First-principles data

Q: What does r²SCAN give for SnCu₂Pt₅ (Pbam)?
A: The ΔH_f is -0.26 eV/atom.

Q: What does r²SCAN give for ZnErKO₃ (Cmcm)?
A: The ΔH_f is -2.49 eV/atom.

Q: What does r2SCAN+rVV10 give for In₂CuLiTe₄ (I-4)?
A: The ΔH_f is -0.53 eV/atom.

Q: What does r²SCAN give for magnetoplumbite-type Co₁₂SrO₁₉?
A: The ΔH_f is -1.46 eV/atom.

Q: What does r²SCAN give for Pt₃Li (Pm-3m)?
A: The ΔH_f is -0.46 eV/atom.

Task: estimate the r²SCAN result for L21 InTiNi₂.
Answer: ΔH_f -0.37 eV/atom
In the lab, it shows a formation enthalpy of -114 kJ/mol (298 K, direct reaction calorimetry).

Q: What does r²SCAN give for LiTa3O8 (C2/c)?
A: The ΔH_f is -3.04 eV/atom.

Q: What does r²SCAN give for PtRuV₂ (Cmmm)?
A: The ΔH_f is -0.46 eV/atom.

Q: What does r²SCAN give for Al₃Ta₂ (C2/m)?
A: The ΔH_f is -0.27 eV/atom.
When Al3Ta2 (phase not stated) is measured, the formation enthalpy is -94.6 kJ/mol, or -0.196 eV/atom (298 K, Knudsen effusion mass spectrometry).

Task: estimate the r²SCAN result for Mg₂BaO₃ (Immm) (no spin).
Answer: ΔH_f -2.85 eV/atom

Task: estimate the r2SCAN+rVV10 result for PrCsSe₂ (R-3m).
Answer: ΔH_f -2.02 eV/atom

Task: estimate the r²SCAN result for TiB (Pnma).
Answer: ΔH_f -0.89 eV/atom
When it is measured, the formation enthalpy is -160.2 kJ/mol (orthorhombic, 298 K).

Task: estimate the B3LYP result for NbAl₇Cu₈O₁₆ (R-3m).
Answer: ΔH_f -2.25 eV/atom

Task: estimate the r²SCAN result for Ga₂PtLa (Cmcm).
Answer: ΔH_f -0.96 eV/atom

Task: estimate the r²SCAN result for AgAuC₄N₄ (P2/c).
Answer: ΔH_f 0.56 eV/atom

Task: estimate the HSE result for EuCe₂BaO₆ (Pmn2₁).
Answer: ΔH_f -3.19 eV/atom